Experimentally, unstrained SnS1.25Se0.75 (alloy, P-3m1) has an optical gap of 1.71 eV (300 K, piezoreflectance). We ran GLLB-SC on monoclinic ordered SnS1.25Se0.75 (#8) (ε_biax = -3% in the (100) plane) and found that its computed E_g is 0.7 eV.